SevenNet-l3i5 (machine-learned potential) gives Fe₂PtNi₅ (P4/mmm) an atomic volume of 11.8 Å3/atom.
PBE gives In₂AlPSb₂ (C2/m) an atomic volume of 26.7 Å3/atom.
GFN1-xTB (tight binding) gives BC8 silicon an atomic volume of 20.2 Å3/atom. As measured, Si (Ia-3) has a volume of 18.26 Å³/atom (diffraction).
PBE gives NiAs-type MoN (P63/mmc) (+4.5% biaxial strain in the (0001) plane) an atomic volume of 10.7 Å3/atom. In experiments on unstrained MoN (P63mc), the volume is 10.01 Å³/atom (diffraction).
MACE-MPA-0 (machine-learned potential) gives Heusler MgNi₂In ((001) in-plane biaxial strain of -0.75%) an atomic volume of 14.8 Å3/atom.
PBE predicts that PdCoSi4 (P4/mmm) has an atomic volume of 14.4 Å3/atom.
SevenNet-l3i5 (machine-learned potential) predicts that CoPtNi₂Si₄ (Pm) (-1% uniaxial strain parallel to [001]) has an atomic volume of 12.8 Å3/atom.
PET-OMat-S (machine-learned potential) predicts that α-cristobalite silica (+2% uniaxial strain parallel to [110]) has an atomic volume of 15.7 Å3/atom. When unstrained SiO2 (P41212) is measured, the volume is 14.40 Å³/atom (338 K, diffraction).
SevenNet-0 (machine-learned potential) predicts that Nb2Se5 (I4/mmm) has an atomic volume of 40.9 Å3/atom.
PBEsol gives La₂CoO₄ (I4/mmm) ((001) in-plane biaxial strain of +1%) an atomic volume of 13.0 Å3/atom. Experiment gives unstrained La2CoO4 (Cmce) a volume of 13.50 Å³/atom (diffraction).
PBE gives ordered Sn₀.₇₅Ge₀.₂₅O₂ (Immm) an atomic volume of 11.9 Å3/atom.
PET-OMAD-S (machine-learned potential) predicts that YScAlN₃ (Imm2) has an atomic volume of 11.4 Å3/atom.
PET-OMAD-S (machine-learned potential) gives In6Se7 (P21/m) an atomic volume of 25.3 Å3/atom. Experiment gives In6Se7 (P21) a volume of 25.55 Å³/atom (diffraction).
PBEsol gives Ga3AlN4 (Cm) (-1.5% uniaxial strain along [001]) an atomic volume of 11.1 Å3/atom.
LDA gives cubic potassium hexafluorosilicate (Fm3̄m) an atomic volume of 13.1 Å3/atom. Experiment gives it a volume of 14.99 Å³/atom (diffraction).
PBE+D4 predicts that AlB₃N₄ (Imm2) has an atomic volume of 10.2 Å3/atom.
PBEsol predicts that galena (PbS) (Fm-3m) (+3.6% uniaxial strain along [111]) has an atomic volume of 25.9 Å3/atom. In the lab, unstrained PbS (Fm-3m) shows a volume of 26.06 Å³/atom (250 K, diffraction).
PBE predicts that Sb₂S₂Te (I4/mmm) (1 GPa) has an atomic volume of 25.4 Å3/atom.
PBE predicts that Ni2SiO4 (Fd-3m) (spins alternating (001) planes) has an atomic volume of 9.6 Å3/atom. Experiment gives Ni2SiO4 (Fd-3m) a volume of 9.30 Å³/atom (296 K, diffraction).
PBE predicts that VMo₂Mn₆Ni₃ (R3̄m) has an atomic volume of 12.0 Å3/atom.
rigid-ion Morse (force field) gives Mg₅Zn₂O₇ (C2/m) (+3% uniaxial strain parallel to [010]) an atomic volume of 9.5 Å3/atom.
PET-OMat-S (machine-learned potential) gives B2 TaRu an atomic volume of 15.9 Å3/atom. In experiments on it, the volume is 16.19 Å³/atom (diffraction).
r2SCAN gives GeSiO4 (P2) (-1.5% uniaxial strain along [001]) an atomic volume of 12.9 Å3/atom.
PBEsol predicts that PbHfO3 (I4/m) (+1% biaxial strain in the (001) plane) has an atomic volume of 16.9 Å3/atom. Measurements on unstrained PbHfO3 (Pbam) find a volume of 13.97 Å³/atom (diffraction).
PBE gives CoNiSi4 (P4/mmm) (-0.75% uniaxial strain along [001]) an atomic volume of 13.0 Å3/atom.
LDA gives Sn₂GeSe₆ (P3̄1m) ((0001) in-plane biaxial strain of +1.2%) an atomic volume of 23.8 Å3/atom.
PBEsol gives TiTaCu₆ (Pmm2) an atomic volume of 12.7 Å3/atom.
SevenNet-0+D3(BJ) (machine-learned potential) predicts that HgZn5S4Se2 (Cm) (+1% biaxial strain in the (001) plane) has an atomic volume of 21.8 Å3/atom.
SevenNet-l3i5 (machine-learned potential) gives HfWN2 (P-6) an atomic volume of 11.7 Å3/atom.
PET-MAD-S 1.6 (machine-learned potential) predicts that zinc-blende SiGe (F-43m) has an atomic volume of 21.4 Å3/atom.
PET-OMat-S (machine-learned potential) predicts that AuCuPb₄Sn₄ (C2) ((001) in-plane biaxial strain of -1%) has an atomic volume of 27.3 Å3/atom.
r2SCAN predicts that HfAu₂ (I4/mmm) has an atomic volume of 18.3 Å3/atom.